DFT results

BEEF-vdW run on LaZr2Ni [P4/mmm] finished: volume = 22.4 Å³/atom
r²SCAN+D3(BJ)-ATM run on rhombohedral KScSe2 [R-3m] finished: volume = 25.7 Å³/atom
vdW-DF2 run on tetragonal UNI [P4/nmm] finished: volume = 26.8 Å³/atom [expt.: volume 24.43 Å³/atom (diffraction)]
PET-OMat-S (machine-learned potential) run on monoclinic In3Al2GaN6 [C2/m] finished: volume = 10.9 Å³/atom
DFT-PBEsol run on Sn3Ge2Si3 [P3m1] finished: volume = 25.7 Å³/atom
DFT-r2SCAN run on trigonal TlCdRhCl6 [P312], (10-10) biaxial strain, ε = +0.5% finished: volume = 28.7 Å³/atom
rMS-RPBEl run on rhombohedral HfSi5C6 [R3], (0001) biaxial strain, ε = -3% finished: volume = 10.8 Å³/atom
r²SCAN+D3(BJ) run on Be4SO3 [Amm2], +2% biaxial strain in the (001) plane finished: volume = 9.0 Å³/atom
CHGNet 0.3.0+D3(BJ) (machine-learned potential) run on orthorhombic Sc3VO4Br4 [Fmm2], at p = 3 GPa finished: volume = 18.5 Å³/atom
vdW-DF3-opt2 run on monoclinic HfSn2S4Se2 [Cm] finished: volume = 24.0 Å³/atom
DFT-r2SCAN run on hexagonal Zn3GaAl [P6_3mc] finished: volume = 15.3 Å³/atom
DFT-r2SCAN run on tetragonal MgRh2NiC [P4/mmm], (110) biaxial strain, ε = -2.4% finished: volume = 12.0 Å³/atom
DFT (LDA) run on monoclinic Pb6SeSTe4 [C2/m] finished: volume = 29.8 Å³/atom
WC run on trigonal Nb3MoAl2C2 [P3m1] finished: volume = 14.0 Å³/atom
DFT-HSE06 run on α-Bi, +3% strain applied along the [1-100] axis finished: volume = 36.2 Å³/atom [expt.: unstrained Bi (R-3m): volume 35.07 Å³/atom (78 K, diffraction)]
DFT-r2SCAN run on CrGe2 [P6222] finished: volume = 13.6 Å³/atom
WC run on rhombohedral InBNP [R3m] finished: volume = 13.7 Å³/atom
vdW-DF-cx run on orthorhombic Ca3SSe2 [Immm] finished: volume = 24.7 Å³/atom
DFT-HSE06 run on monoclinic Cd4Zn2SeS3Te2 [C2], (001) biaxial strain, ε = -1.5% finished: volume = 26.7 Å³/atom
SOGGA run on tetragonal RhPt [P4/nmm] finished: volume = 14.1 Å³/atom
DFT-r2SCAN run on tetragonal Al2PBi [I-42d] finished: volume = 25.5 Å³/atom
DFT-r2SCAN run on tetragonal Y2LuRu2In [I4/mmm] finished: volume = 21.4 Å³/atom
MS-PBEl run on orthorhombic NiSi [Pnma], (100) biaxial strain, ε = +1% finished: volume = 12.0 Å³/atom [expt.: unstrained NiSi (Pnma): volume 12.09 Å³/atom (diffraction)]
DFT-PBEsol run on In2CuGa3O6 [C2/m], -1.5% biaxial strain in the (001) plane finished: volume = 11.8 Å³/atom
SOGGA11 run on tetragonal Ir2Ni4In2BC [I4/mmm] finished: volume = 13.3 Å³/atom
DFT-r2SCAN run on tetragonal BaLaCuO4 [I4mm] finished: volume = 14.0 Å³/atom
DFT-HSE06 run on monoclinic Rh4Ni [C2/m] (remark: doubtful) finished: volume = 13.3 Å³/atom
DFT-PBEsol run on ZnSe finished: volume = 22.4 Å³/atom [expt.: volume 22.55 Å³/atom (diffraction)]
DFT-r2SCAN run on rhombohedral PtAu [R-3m] finished: volume = 16.3 Å³/atom
MACE-MPA-0 (machine-learned potential) run on rhombohedral Ca3Nb2O8 [R-3m] finished: volume = 15.2 Å³/atom
PET-MAD-S 1.6 (machine-learned potential) run on orthorhombic Zr3Ge3Ta2C2 [Fmmm] finished: volume = 16.6 Å³/atom
r²SCAN+SOC run on SrAlGa4 [P6/mmm] finished: volume = 20.5 Å³/atom